MnFe2Pd4Ni5 (Pmm2), -2% biaxial strain in the (001) plane by DFT-LDA → net moment 1.15 μB per atom
zinc-blende InP (F4̄3m) by DFT-LDA → volume 24.6 Å³ per atom [experiment: volume 25.41 Å³/atom (diffraction)]
tetragonal BaSrTi₂O₆ (I4mm) by r²SCAN (remark: doubtful) → hole mass (harmonic mean over directions) 1.200 m_e
BaSrZr2O6 (Amm2), +1.2% uniaxial strain along [001] by rigid-ion Morse (force field) (remark: doubtful) → volume 14.7 Å³ per atom
orthorhombic Ti₂NbVO₈ (Pmmm) by GGA-PBE → lattice constant a 2.980 Å, lattice constant b 6.605 Å, lattice constant c 6.646 Å, density 4.666 g/cm³, mean distance to the nearest neighbour 1.981 Å
rhombohedral PbSiSb₂ (R3m), pressurized to 2 GPa by SCAN → mean Fermi velocity 9.318 10⁵ m/s
orthorhombic LaMoP₃ (Ama2), pressurized to 1 GPa by GGA-PBEsol → volume 22.7 Å³ per atom
trigonal SnSiC₂ (P3m1) by PET-OMAD-S (machine-learned potential) → bulk modulus 163 GPa
Pb₄S₂SeTe, sheet by HSE → computed smallest direct gap 1.557 eV
1T-TiS₂ (P3̄m1), under biaxial strain of +1% in the (0001) plane by rev-vdW-DF2 → lowest optical phonon at the zone centre (negative if imaginary) 147.7 cm⁻¹
Al4TeSe2S (R3m) by r²SCAN+D4 (remark: doubtful: it includes the strain energy of another functional's geometry) → energy of formation -0.73 eV per atom
tetragonal SnSi₇ (P4̄m2) by PET-OMat-S (machine-learned potential) → bulk modulus 77 GPa